Within r2SCAN, InMgBiH₆ (indium magnesium bismuth hydride) (P3m1) is found to have a density of 4.306 g/cm^3, a mean nearest-neighbor separation of 1.871 Å, a unit-cell edge length a of 5.751 Å, a unit cell dimension c of 4.768 Å and a mean bond length between the In site and its 12 nearest neighbours of 2.844 Å. Within PBEsol, BaAl₂HfO₆ (barium aluminum hafnium oxide) (R3) (remark: doubtful: it includes the strain energy of another functional's geometry) is found to have an enthalpy of formation of -3.08 eV/atom. SrHfC₃N₆ (R3) (sheared by +1.5% between the [0001] and [11̄00] axes) was studied in PBEsol, where its mean nearest-neighbor separation equals 1.435 Å, its minimum first-shell distance around N equals 1.226 Å and its longest N bond length in the first coordination shell equals 1.232 Å. A two-dimensional (2D) nanosheet of WSSe (isotropic in-plane strain of -2%) was studied in PBEsol (remark: doubtful), where its ionization potential (IP) equals 5.75 eV. Within PBE, CoIrGeSi (Pmm2) is found to have an enthalpy of formation of -0.24 eV/atom. Nb₃MoRu₄ intermetallic (Pmmm) (at p = 20 GPa) was studied in LDA, where its density of states within about 0.2 eV of the Fermi energy equals 1.241 states/eV per atom. Within PET-OMAD-S (machine-learned potential), WMoS₆ (tungsten molybdenum sulfide) (P4/mmm) is found to have a V/N of 24.9 Å3/atom. Within PBE+D3(BJ), θ-CuGa2 (P4/mmm) is found to have a V/N of 15.2 Å3/atom. In the lab, it shows a volume of 15.59 Å³/atom (diffraction). Within PBE, KScTi2O6 (Pmm2) (at 5 GPa) is found to have a calculated band gap of 2.97 eV. Within PBE+U, V₂Mn₉FeO₁₆ (vanadium manganese iron oxide) (C2/m) is found to have a largest local magnetic moment (spin contribution) of 4.590 Bohr magnetons. HfRhGe (hafnium rhodium germanide) (P6̄2m) (biaxial ε_∥ = +3%, (101̄0) plane) was studied in PET-OMat-S (machine-learned potential), where its V/N equals 17.1 Å3/atom. Within LDA, HfTiN2 (P-6m2) is found to have a density of states within about 0.2 eV of the Fermi energy of 0.259 states/eV per atom. Within HSE06, K₂MnPI (Ima2) (ferromagnetically ordered) is found to have a largest local magnetic moment (spin contribution) of 4.237 Bohr magnetons. Within r2SCAN, TlAlAs₂ (thallium aluminum arsenide) (P4/mmm) (remark: doubtful: it relaxed to a cell whose proportions differ from the given one's by over 8%) is found to have a density of states within about 0.2 eV of the Fermi energy of 0.407 states/eV per atom and a Fermi velocity averaged over the Fermi surface of 8.192 10⁵ m/s. A two-dimensional (2D) nanosheet of VSnSe₃S (isotropic in-plane strain of +1.6%) was studied in RPBE (remark: doubtful), where its density of states within about 0.2 eV of the Fermi energy equals 0.423 states/eV per atom and its degree of spin polarisation around E_F equals 52.30 %. PdNi₃Si₄ (palladium nickel silicide) (Pm) (-1.2% [001] uniaxial strain) was studied in PBEsol, where its unit-cell edge length a equals 5.244 Å, its lattice constant b equals 3.382 Å, its unit cell dimension c equals 5.625 Å, its density equals 6.573 g/cm^3, its mean nearest-neighbor separation equals 2.293 Å and its minimum first-shell distance around Pd equals 2.356 Å. TiSiC₂ (P3m1) was studied in revPBE, where its calculated E_g (direct) equals 1.388 eV. Within PBE, Li₃Ni₁₁As₇ (lithium nickel arsenide) (Pm) is found to have an enthalpy of formation of -0.40 eV/atom. Within PBE, In₂GaAlSe₆ (indium gallium aluminum selenide) (P6̄m2) (remark: doubtful: it includes the strain energy of another functional's geometry) is found to have an enthalpy of formation of -0.51 eV/atom. W₂Mo₂Ru₃Rh intermetallic (Pm) was studied in PET-OMat-S (machine-learned potential), where its Hill shear modulus equals 81.33 GPa, its Hill Young's modulus E_H equals 220.9 GPa, its isotropic Poisson ratio (VRH) equals 0.358, its longitudinal wave speed c_L in a polycrystal equals 5.233 km s⁻¹, its aggregate shear-wave velocity V_S equals 2.459 km s⁻¹ and its Debye temperature derived from elastic moduli equals 334.9 K. Within PBEsol, In3GaS4 (I-42m) is found to have a minimum optical phonon frequency ω_min at the Γ point (imaginary modes negative) of -47.58 1/cm. rock-salt SnSe (Fm3̄m) (-0.75% [001] uniaxial strain) was studied in PBEsol (remark: without LO-TO splitting), where its highest Γ-point phonon frequency equals 51 1/cm. SrHgF₃ (strontium mercury fluoride) (R3c) was studied in PBE, where its V/N equals 19.7 Å3/atom. Al4P3As (Amm2) (-3.6% biaxial strain in the (001) plane) was studied in PBE (remark: without LO-TO splitting), where its highest Γ-point phonon frequency equals 444 1/cm. Within PBE+U, GdHfMn₄ intermetallic (P6₃/mmc) is found to have an enthalpy of formation of 0.01 eV/atom. Within optB86b-vdW, W₃VS₅Se₃ (P3m1) (remark: doubtful: it includes the strain energy of another functional's geometry) is found to have an enthalpy of formation of -0.85 eV/atom. Mg₃Cd₃Zn₂O₈ (magnesium cadmium zinc oxide) (Pmm2) was studied in MACE-MPA-0 (machine-learned potential), where its minimum optical phonon frequency ω_min at the Γ point (imaginary modes negative) equals -119.0 1/cm. Within PBEsol, ZnPb₃ intermetallic (I4/mmm) (remark: doubtful: it includes the strain energy of another functional's geometry) is found to have an energy relative to the Fm3̄m phase of -3.23 meV atom⁻¹. zinc-blende SiGe (F4̄3m) (biaxial ε_∥ = -0.8%, (110) plane) was studied in GFN1-xTB (tight binding), where its minimum optical phonon frequency ω_min at the Γ point (imaginary modes negative) equals 335.2 1/cm. Within MACE-MPA-0 (machine-learned potential), TiCoNi2Al2 (Amm2) is found to have a V/N of 12.4 Å3/atom. Within HSE06@PBE, WMoO₆ (tungsten molybdenum oxide) (P4/n) (biaxial ε_∥ = +1%, (001) plane) is found to have a calculated band gap of 1.87 eV. Within SCAN, Pb₃Ge₇ (lead germanide) (R3m) (remark: doubtful: it includes the strain energy of another functional's geometry) is found to have an enthalpy of formation of 0.18 eV/atom.